CaO₃Zr [Cm, monoclinic], -0.8% isotropic strain within the (010) plane
functional: PBE
volume per atom: 13.2 Å³/atom
expt.: unstrained CaO3Zr (Pm-3m): volume 12.99 Å³/atom (diffraction)